DFT results

compound & space group & system & theory & remark & result & expt. \\
\hline
InAl$_{2}$AsP$_{2}$ & No. 8 & - & PET-OMAD-S (machine-learned potential) & - & compression modulus 72 GPa & - \\
Ti$_{2}$Ag & No. 139 & - & CHGNet 0.3.0 (machine-learned potential) & doubtful: it relaxed to a cell whose proportions differ from the given one's by over 8%; without LO-TO splitting & highest Γ-point phonon frequency 202 cm-1 & - \\
B1 KI & - & - & DFT (PBE) & - & mean atomic volume 46.3 A^3/atom & volume = 43.78 Å³/atom (diffraction) \\
AlB$_{7}$N$_{6}$P$_{2}$ & No. 6 & at 1 GPa & PBE+D3(BJ) & - & mean density of states in a window of roughly ±0.4 eV centred on E$_{F}$ 0.118 states/eV per atom & - \\
CoNiGeSi & Pmm2 & +1.6% uniaxial strain along [001] & PET-OMat-S (machine-learned potential) & doubtful: it relaxed to a cell whose proportions differ from the given one's by over 8% & strain energy 2.172 meV/atom; σ (uniaxial, tension positive) 3.674 GPa & - \\
Au2CuSn3 & C2/m & - & DFT (PBE) & - & mean density of states in a window of roughly ±0.4 eV centred on E$_{F}$ 0.385 states/eV per atom & - \\
Sc$_{2}$YAl$_{3}$O$_{9}$ & No. 65 & - & SevenNet-l3i5 (machine-learned potential) & - & lowest optical-branch frequency at the BZ center (negative for an imaginary mode) -285.8 cm-1 & - \\
CsNaSe & No. 216 & - & DFT (PBEsol) & - & electron effective mass 0.29 m₀ & - \\
NiAg$_{2}$Hg & No. 12 & - & DFT (PBE) & - & mean density of states in a window of roughly ±0.2 eV centred on E$_{F}$ 0.462 states/eV per atom; average band velocity magnitude at E$_{F}$ 6.488 10⁵ m/s & - \\
Mg$_{2}$CuZnO$_{4}$ & No. 123 & - & MACE-MPA-0 (machine-learned potential) & - & ΔH$_{f}$ -1.93 eV atom⁻¹ & - \\
HfSiO$_{4}$ & No. 186 & - & DFT (PBE) & - & mean atomic volume 23.3 A^3/atom & HfSiO4 (I41/amd): volume = 10.73 Å³/atom (diffraction) \\
TaWMoP$_{3}$ & No. 156 & - & PET-OMat-S (machine-learned potential) & - & C$_{44}$ 181.1 GPa; polycrystalline Poisson's ratio ν (Hill average) 0.235; longitudinal wave velocity of the polycrystalline aggregate 6.215 km/s; aggregate shear-wave velocity V$_{S}$ 3.659 km/s; Debye temperature derived from elastic moduli 489.7 K & - \\
TiPtSiGe & No. 26 & +3% biaxial strain in the (001) plane & DFT (r2SCAN) & - & a 3.479 Å; unit-cell parameter b 6.670 Å; unit-cell edge length c 5.700 Å; volumetric mass density 8.628 g cm⁻³; mean nearest-neighbour (NN) spacing 2.504 Å; minimum first-shell coordination distance d$_{min}$ of Pt 2.417 Å & - \\
Na2ZnHfO4 & C2/m & - & DFT (PBEsol) & - & G$_{VRH}$ 57.31 GPa; Young's modulus E in the Hill approximation 146.0 GPa; polycrystalline Poisson's ratio ν (Hill average) 0.274; longitudinal wave velocity of the polycrystalline aggregate 5.373 km/s; aggregate shear-wave velocity V$_{S}$ 2.998 km/s & - \\
ordered ZnS$_{0.75}$Se$_{0.25}$ & No. 6 & - & DFT (r2SCAN) & - & static dielectric constant ε$_{0}$ 8.8 & - \\
CrSb & No. 194 & at 7.5 GPa & DFT-LDA & - & mean atomic volume 17.4 A^3/atom & CrSb (P63/mmc) at ambient pressure: volume = 19.88 Å³/atom (diffraction) \\